Computed values

| compound | space group | functional | average volume per atom [Å³ per atom] | observed |
|---|---|---|---|---|
| rhombohedral lead fluoride (PbF3) | R-3 | r2SCAN+rVV10 | 13 | - |
| trigonal GeICl | P3m1 | rev-vdW-DF2 | 30 | - |
| monoclinic Li5Ca3C6N3(CN2) | Cm | r²SCAN | 12 | - |
| trigonal zinc telluride (ZnTe) | P-3m1 | r2SCAN+rVV10 | 28 | ZnTe (F-43m): volume = 28.22 Å³/atom (diffraction) |